compound, space group, case, theory, volume per atom [A^3/atom], measured
Mo, -, -, rev-vdW-DF2, 15.8, volume 15.59 Å³/atom (diffraction)
K4TeSe, "P4/mmm, #123", -, PBEsol+D3(BJ), 37.7, -
rock-salt SrSe, "Fm-3m, #225", -, PET-OMAD-S (machine-learned potential), 29.7, volume 30.23 Å³/atom (diffraction)
ZnSe, -, -, DFT-PBEsol, 22.4, volume 22.76 Å³/atom (diffraction)
TaNbN2, "Pmm2, #25", -, PET-OMat-S (machine-learned potential), 11.0, -
Cd4TeS3, "P-43m, #215", -, PET-OMAD-S (machine-learned potential), 26.9, -
BaHgO2, "R-3m, #166", -1% biaxial strain in the (0001) plane, DFT (LDA), 21.6, unstrained BaHgO2 (P6322): volume 20.59 Å³/atom (diffraction)
Janus SnSSe, -, -, DFT (LDA), 22.9, -
CdHg3Se4, "P-43m, #215", -, DFT-PBE, 30.8, -
zinc-blende AlAs, F-43m, -1.5% biaxial strain in the (001) plane, DFT-PBEsol, 22.5, unstrained AlAs (F-43m): volume 22.67 Å³/atom (diffraction)
GaAl2As3, I-4m2, -, DFT-PBEsol, 22.9, -
layered LiCoO2, "R-3m, #166", -, WC, 8.0, volume 8.06 Å³/atom (diffraction)